DFT results

Q: What does DFT-PBE give for Al2S3 (space group R-3c)?
A: The theoretical minimum vertical band gap is 2.719 eV.
Measurements on Al2S3 (P61) find a band gap of 4.1 eV.

Task: estimate the DFT-PBEsol result for ordered W0.25Mo0.75N (space group Pmm2).
Answer: volume per atom 10.0 Å³ per atom

Q: What does DFT-r2SCAN give for rutile TaO2 (space group P42/mnm)?
A: The volume per atom is 11.7 Å³ per atom.
Experimentally, TaO2 (I41/a) has a volume of 11.31 Å³/atom (diffraction).

Task: estimate the PW91 result for MnP-type PdGe (space group Pnma).
Answer: density of states within about 0.4 eV of the Fermi energy 0.288 states/eV per atom

Q: What does PET-OMAD-S+D3(BJ) (machine-learned potential) give for NaLiTa2S6 (space group R32) (at 20 GPa)?
A: The volume per atom is 16.0 Å³ per atom.

Task: estimate the PBE+SOC result for an atomically thin sheet of ordered GeS0.5Se0.5 (in-plane ε_xx = ε_yy = +2%).
Answer: electron affinity 3.43 eV

Task: estimate the DFT (LDA) result for BiNiO3 (space group R3c) (FM spin arrangement) (remark: doubtful).
Answer: largest on-site spin moment 0.229 μB
In experiments on BiNiO3 (P-1), the ordered moment is 1.76 μB (for Ni, 5 K, neutron powder diffraction).

Q: What does DFT-PBEsol give for BaAl2ZrO6 (space group Imm2)?
A: The directionally averaged hole effective mass (harmonic mean) is 1.335 m_e.

Q: What does DFT-PBEsol give for PbTiO2S (space group P4/mmm) (P = 2.5 GPa) (remark: without LO-TO splitting)?
A: The highest-frequency Γ mode without LO–TO splitting is 399 1/cm.

Q: What does DFT-PBEsol give for bcc Cs (uniaxial [001] strain of -1.6%)?
A: The volume per atom is 108.5 Å³ per atom.
Experiment gives unstrained Cs (Im-3m) a volume of 110.45 Å³/atom (5 K, diffraction).

Q: What does PET-OMAD-S+D3(BJ) (machine-learned potential) give for InGaAl4N6 (space group Cm) ((100) plane strained biaxially by +1.6%, remaining dimensions unchanged)?
A: The strain energy E_s is 7.574 meV atom⁻¹ and the average in-plane stress (σ_xx + σ_yy)/2 (tensile > 0) is 6.556 GPa.

Task: estimate the DFT-PBE result for Co3PtGeSi3 (space group R3).
Answer: density of states within about 0.2 eV of the Fermi energy 0.459 states/eV per atom

Task: estimate the r²SCAN+D3(BJ) result for CdI2-type HfTe2.
Answer: volume per atom 30.7 Å³ per atom

Task: estimate the DFT-r2SCAN result for LiSbSe2 (space group Pmmm).
Answer: density 5.213 g cm⁻³ and mean NN distance 2.762 Å

Q: What does DFT (LDA) give for β-CuCNS (space group P63mc)?
A: The volume per atom is 16.0 Å³ per atom.
Measurements on CuCNS (Pbca) find a volume of 16.53 Å³/atom (diffraction).

Task: estimate the DFT-PBE result for YCoSn4 (space group Cmmm).
Answer: largest on-site spin moment 0.000 μB

Q: What does DFT-PBE give for an atomically thin sheet of Fe2PCl (uniaxial strain ε_xx = -0.5%, x ∥ shortest lattice vector)?
A: The magnetic moment is 1.29 Bohr magnetons per atom.

Q: What does GLLB-SC give for ordered W0.75Mo0.25Se1.25Te0.75 (space group P3m1) (+3% [11-20]/[0001] shear strain)?
A: The electron effective mass is 0.47 m_e.

Q: What does MACE-MPA-0 (machine-learned potential) give for RhNiAl2 (space group P4/mmm) (P = 4.5 GPa)?
A: The lowest zone-center optical phonon frequency (negative if imaginary) is 140.9 1/cm.

Q: What does PBE+D3(BJ) give for Cu2CdGeO4 (space group P-3m1)?
A: The density is 6.702 g cm⁻³, the mean NN distance is 2.074 Å, the cell parameter a is 3.070 Å and the lattice parameter c is 11.42 Å.

Q: What does DFT-PBE give for bcc Sb?
A: The volume per atom is 27.2 Å³ per atom.
Experiment gives Sb (R-3m) a volume of 30.14 Å³/atom (diffraction).

Task: estimate the PET-OMat-S+D3(BJ) (machine-learned potential) result for ordered W0.5Mo0.5SSe (space group P3m1) ((0001) plane strained biaxially by -1%) (remark: without LO-TO splitting).
Answer: highest-frequency Γ mode without LO–TO splitting 444 1/cm

Task: estimate the DFT-PBEsol result for ordered Si0.5Ge0.5 (space group P3m1).
Answer: formation energy from the elements 0.03 eV/atom

Q: What does DFT-PBEsol give for CoTa2O6 (space group C2/m) (-2.4% biaxial strain in the (001) plane)?
A: The magnetic moment is 0.33 Bohr magnetons per atom.

Q: What does MACE-MPA-0+D3(BJ) (machine-learned potential) give for Al2NP (space group R3m)?
A: The formation energy from the elements is -0.79 eV/atom.

Task: estimate the TPSS result for MgZr2O5 (space group Cmcm) (remark: doubtful).
Answer: directionally averaged hole effective mass (harmonic mean) 1.196 m_e

Task: estimate the DFT-PBEsol result for W2RuFe3 (space group Ama2).
Answer: magnetic moment 0.37 Bohr magnetons per atom

Task: estimate the DFT (LDA) result for ordered Ge0.25Si0.75 (space group Pmm2) (P = 4 GPa) (remark: doubtful: the gap is so narrow that the bands may be inverted).
Answer: directionally averaged hole effective mass (harmonic mean) 0.190 m_e

Q: What does DFT-r2SCAN give for an atomically thin sheet of GeBiInSe4 (remark: doubtful)?
A: The IP is 5.81 eV.

Q: What does DFT-PBEsol give for ordered AlP0.5Sb0.5 (space group R3m) (P = 2 GPa)?
A: The lowest zone-center optical phonon frequency (negative if imaginary) is 64.42 1/cm.

Q: What does DFT-PBE give for Pb2ZrTiO6 (space group P4/mmm)?
A: The elastic stiffness constant C33 is 282.3 GPa, the elastic stiffness constant C44 is 77.06 GPa, the Hill-averaged Poisson ratio is 0.283, the longitudinal sound velocity v_l (polycrystalline) is 5.893 km/s, the transverse sound velocity v_t of the polycrystalline aggregate is 3.241 km/s and the Debye temperature derived from elastic moduli is 451.1 K.

Task: estimate the PET-OMat-S (machine-learned potential) result for ordered Sn0.5Ge0.5Se0.5Te0.5 (space group R3m) (+2.25% [0001]/[1-100] shear strain).
Answer: strain energy E_s 0.967 meV atom⁻¹ and shear stress τ 0.482 GPa